DFT results

Calculations on Ca3CuNi4(SO4)8 (space group #2) with r2SCAN+U yield an incompressibility of 70 GPa. With r2SCAN+U, we obtain for CrVO4-type TiPO4 an incompressibility of 106 GPa. Experimentally, it has a bulk modulus of 72 GPa (single crystal, room-temperature X-ray diffraction under pressure). Calculations on Co2AuTe4 (space group #12) with r2SCAN+rVV10 yield an incompressibility of 78 GPa. Calculations on AcNi2Ge (space group Pnma) with r2SCAN meta-GGA yield an incompressibility of 100 GPa. Calculations on Pt9Ag17Al (space group #160) with r2SCAN meta-GGA yield an incompressibility of 148 GPa. With r2SCAN meta-GGA, we obtain for MnSb3 (space group Im-3) an incompressibility of 41 GPa. Calculations on L12 FePt3 (space group Pm-3m) with DFT (PBEsol) yield an incompressibility of 260 GPa. Calculations on NbS3-HP with r2SCAN+D4 yield an incompressibility of 43 GPa. Calculations on ScTi2Sn (space group Cmcm) with r2SCAN+rVV10 yield an incompressibility of 96 GPa. With r2SCAN meta-GGA, we obtain for Cu2MnTe2 (space group #216) an incompressibility of 64 GPa. Calculations on Ca16PtSi7O32 (space group #1) with r2SCAN meta-GGA yield an incompressibility of 94 GPa. Calculations on Sr4FePtO8 (space group Cmmm) with r2SCAN meta-GGA yield an incompressibility of 126 GPa.